First-principles data

Calculations on hexagonal BN (+2.4% biaxial strain in the (0001) plane, other dimensions held) with vdW-DF-cx yield an average electron effective mass of 0.43 m₀.

Calculations on ordered SrHf0.5Ti0.5O3 [Amm2] (+3% shear strain between [001] and [100]) with WC yield an average electron effective mass of 1.74 m₀.

With PBEsol, we obtain for ordered Ge0.5Si2.5N4 [I-4] (+4.5% biaxial strain in the (100) plane, other dimensions held) an average electron effective mass of 0.44 m₀.

With PBEsol, we obtain for ordered Mg0.5Cd0.5S [R3m] (+1% biaxial strain in the (0001) plane) an average electron effective mass of 0.18 m₀.

With LDA, we obtain for ordered WS1.25Se0.75 [P3m1] (-1.5% biaxial strain in the (0001) plane, other dimensions held) an average electron effective mass of 0.44 m₀.

Calculations on 2H-AlP with PBE yield an average electron effective mass of 0.33 m₀.

With PBEsol, we obtain for ordered AgTa0.5Nb0.5O3 [R-3] an average electron effective mass of 0.44 m₀.

With r2SCAN, we obtain for a two-dimensional crystal of ordered GaTe0.25Se0.25S0.5 (+4% biaxial strain in its plane) an average electron effective mass of 0.20 m₀.

Calculations on CdZn4S4Se [R3m] with PBE (remark: doubtful: the differences between the cells may be largely numerical noise or rounding) yield an average electron effective mass of 0.13 m₀.

With PBE, we obtain for LuYO3 [R-3c] an average electron effective mass of 0.47 m₀.

Calculations on Cu2CsCl3 [Cmcm] with GLLB-SC yield an average electron effective mass of 0.50 m₀.

Calculations on ordered In0.5GaAl0.5O3 [Cm] with mBJ yield an average electron effective mass of 0.36 m₀.

Calculations on ordered Cd0.25Zn0.75Se0.5Te0.5 [Pm] with LDA yield an average electron effective mass of 0.06 m₀.

With PBE, we obtain for NaLiNb2O6 [R3] an average electron effective mass of 1.34 m₀.

With r2SCAN, we obtain for a sheet of InCl3 (on the lattice of InBr3) an average electron effective mass of 0.81 m₀.

With PBEsol, we obtain for ordered Hf0.5Ti0.5O2 [Pnc2] (-1.2% biaxial strain in the (001) plane) an average electron effective mass of 2.55 m₀.

Calculations on ordered Sr0.5Ba0.5ZrO3 [Fm-3m] with PBE yield an average electron effective mass of 0.51 m₀.

With LDA, we obtain for Ti2LaKO6 [P4/mmm] (+1.5% biaxial strain in the (100) plane) (remark: doubtful) an average electron effective mass of 0.59 m₀.

With r2SCAN, we obtain for BaSrHfPbO6 [Pmmm] (on the lattice of BaSrHfTiO6) an average electron effective mass of 0.35 m₀.

Calculations on MgBi2TiO6 [R3] (-1.6% biaxial strain in the (0001) plane) with LDA yield an average electron effective mass of 0.88 m₀.

Calculations on MgNa2Se2 [Ibam] (+2.4% uniaxial strain along [001]) with PBEsol yield an average electron effective mass of 0.21 m₀.

Calculations on ordered In0.5Ga0.5P [Cm] (at 0.5 GPa) with r2SCAN yield an average electron effective mass of 0.12 m₀. In experiments on In0.5Ga0.5P (alloy, F-43m), the electron mass is 0.092 m_e (film, optically detected cyclotron resonance).

Calculations on ordered HfS1.5Se0.5 [P3m1] (-1.5% biaxial strain in the (0001) plane) with PBE yield an average electron effective mass of 0.48 m₀.

With r2SCAN, we obtain for ordered YIn0.5Ga0.5O3 [P-6m2] (+1% uniaxial strain along [11-20]) an average electron effective mass of 0.41 m₀.